Calculated properties

With HSE06, we obtain for CsBSe2 (R-3c) a calculated VBM–CBM gap of 3.39 eV.

Calculations on rhombohedral TiNb2Cu (No. 166) with r2SCAN (remark: the magnetic order is undecided) yield a maximum local moment m_max of 0.26 μB, a μ_0M_s of 0.05 T, a magnitude of the spin polarization at the Fermi level of 17 % and an energy of the lowest non-ferromagnetic order relative to the ferromagnetic state of 0.0 meV per magnetic atom.

With DD-r2SCANH with spin-orbit coupling, we obtain for monoclinic RaPtH3 (No. 15) a DD-r²SCANH E_g(min. direct) − E_g(fundamental) of 0.66 eV.

Calculations on tetragonal MgAl2SiN4 (No. 121) with r2SCAN+rVV10 yield a mass density of 3.23 g/cm³, a signed distance to the hull of all other phases (positive above) of 42 meV/atom and a cohesive energy (E_coh) of 5.68 eV per atom.

With HSE06, we obtain for orthorhombic Ca2ZnAs2 (No. 36) a mean atomic volume of 24.0 Å3/atom.

Calculations on monoclinic SnGeTeSe (No. 11) with r2SCAN+rVV10 yield a mean atomic volume of 27.5 Å3/atom.

With r2SCAN, we obtain for a (110)-oriented cubic B2O3 surface (No. 206) a VBM depth below vacuum of 8.72 eV.

Calculations on Mn5N3 (I4/mmm) with r2SCAN yield a maximum local moment m_max of 3.39 μB, a μ_0M_s of 0.00 T, a magnitude of the spin polarization at the Fermi level of 0.00 % and an energy of the lowest non-ferromagnetic order relative to the ferromagnetic state of -207 meV per magnetic atom.

Calculations on Lu3HfPt4Sn4 (I-42m) with Meep, on r2SCAN yield a photomask dense-line image contrast of 94.7 % and a mask-induced best-focus difference between two pitches of 6.1 nm.

Calculations on monoclinic NaLaTaVO6 (No. 7) with r2SCAN+U yield a mass density of 6.75 g/cm³ and a signed distance to the hull of all other phases (positive above) of 15 meV/atom.

With r2SCAN, we obtain for the (010) surface of MnFe8Rh3 (Pmmm) a surface energy γ of 2.30 J m⁻².

With r2SCAN+rVV10, we obtain for a (2-21)-oriented triclinic Cd2In6Sn2AsP9 surface (No. 1) (remark: may be polar) a surface energy γ of 0.93 J m⁻².

With Boltzmann equation in r2SCAN+rVV10, with W's mass set to 96, we obtain for 2H-WS2 (P63/mmc) (temperature: 300, mass of: W, mass: 96.0) a relative coherence contribution to the lattice thermal conductivity at 300 K (BTE, r2SCAN, one element's mass changed) of 0.00 %, a four-phonon contribution to the total scattering rate of heat-carrying phonons at 300 K with one element's mass modified (BTE, r2SCAN) of 2.0 %, a phonon MFP at 50% κ_L accumulation at 300 K from the r2SCAN BTE with the atomic mass of one element modified of 213.0 nm, a lattice thermal conductivity along the a axis at 300 K from the Boltzmann transport equation in r2SCAN with the atomic mass of one element changed of 136.11 W/m·K, a κ_L along b at 300 K (r2SCAN, phonon BTE, modified mass for one element) of 136.11 W/m·K and a κ_ph ∥ c (300 K, phonon BTE, DFT-r2SCAN, modified mass for one element) of 2.19 W/m·K.

Calculations on monoclinic Rb2BeSnTe4 (No. 15) with r2SCAN+rVV10 yield a magnetic moment of 0.00 μB per atom.

With GW (G₀W₀@r2SCAN), we obtain for monoclinic Bi3S4Cl (No. 11) (start: r²SCAN) a calculated VBM–CBM gap of 2.27 eV.

In experiments on CsYZnSe3 (Cmcm), the band gap is 2.41 eV ((010) face, optical). Calculations on CsYZnSe3 (Cmcm) with HSE06 yield a calculated VBM–CBM gap of 3.06 eV.